We ran non-SCC DFTB (tight binding) on 3C-SiC [F-43m] (-1.5% uniaxial strain along [001], other dimensions held) and found that its strain energy Es is 3.003 meV/atom and its applied uniaxial stress (σ > 0 for tension) is -6.177 GPa. When K2Mn3PdO6 [R-3m, rhombohedral] is calculated with PBE+U, the E_f is -1.6 eV per atom. Measurements on unstrained Co3S4 (Fd-3m) find a volume of 14.84 Å³/atom (diffraction). When thiospinel Co3S4 (uniaxially strained by +1.6% along [001]) is calculated with RPBE, the V/N is 15 Å^3/atom. We ran DFT-PBE on Ba4AlFeNb2O12 [Amm2] (+4.5% uniaxial strain along [010]) (remark: doubtful) and found that its longest Ba bond length in the first coordination shell is 3.058 angstrom. We ran DFT-PBEsol on K4AgAuSbP [Cm, monoclinic] and found that its E_f is -0.4 eV per atom. When Al3Ta3N8 [Pm, monoclinic] is calculated with DFT-PBE, the calculated minimum direct energy gap is 2.015 eV. When Co2ZrWO8 [Amm2] is calculated with DFT-PBE (remark: not the ground state), the V/N is 14 Å^3/atom. When TiHfSi [P63/mmc, hexagonal] (+1.2% biaxial strain parallel to (0001)) is calculated with PET-OMAD-S (machine-learned potential) (remark: without LO-TO splitting), the maximum zone-center phonon frequency (no LO-TO splitting) is 329 cm^-1. We ran SevenNet-l3i5 (machine-learned potential) on Al3PAsSb [P3m1] and found that its elastic tensor component C44 is 25.79 GPa. When ordered K1.5Na0.5MnF4 [P-3m1, trigonal] is calculated with DFT-r2SCAN, the largest on-site spin moment is 4.530 Bohr magnetons. We ran DFT-PBEsol on Mg2ZnO3 [P3m1, trigonal] and found that its hole effective mass mh* harmonically averaged over directions is 0.988 m_0. We ran PBE+D3(BJ) on CdSnO2 [Pm, monoclinic] and found that its density of electronic states g(E) within roughly 0.4 eV on either side of the Fermi level is 0.068 states/eV per atom. We ran DFT-PBE on Nb3MoCo8 [P-4m2, tetragonal] (at p = 3 GPa) and found that its relative change in volume ΔV/V0 is -1.321 %. We ran rev-vdW-DF2 on MoTiSe3Te [P21/m] (-0.5% uniaxial strain along [100]) and found that its length of lattice vector a is 6.179 angstrom, its unit cell dimension b is 3.447 angstrom, its mass density is 6.328 g/cm^3, its mean nearest-neighbour distance is 2.582 angstrom, its min. Se–1NN distance is 2.518 angstrom and its longest Se bond length in the first coordination shell is 2.574 angstrom. When Ru5Rh [P-3m1, trigonal] is calculated with DFT-PBE, the density of electronic states g(E) within roughly 0.4 eV on either side of the Fermi level is 0.944 states/eV per atom. We ran DFT-r2SCAN on Ba3HfTi2O9 [P4/mmm] (at 15 GPa) and found that its mass density is 7.392 g/cm^3, its mean nearest-neighbour distance is 2.119 angstrom and its ⟨d⟩ from the Hf site to its 6 NNs is 2.012 angstrom.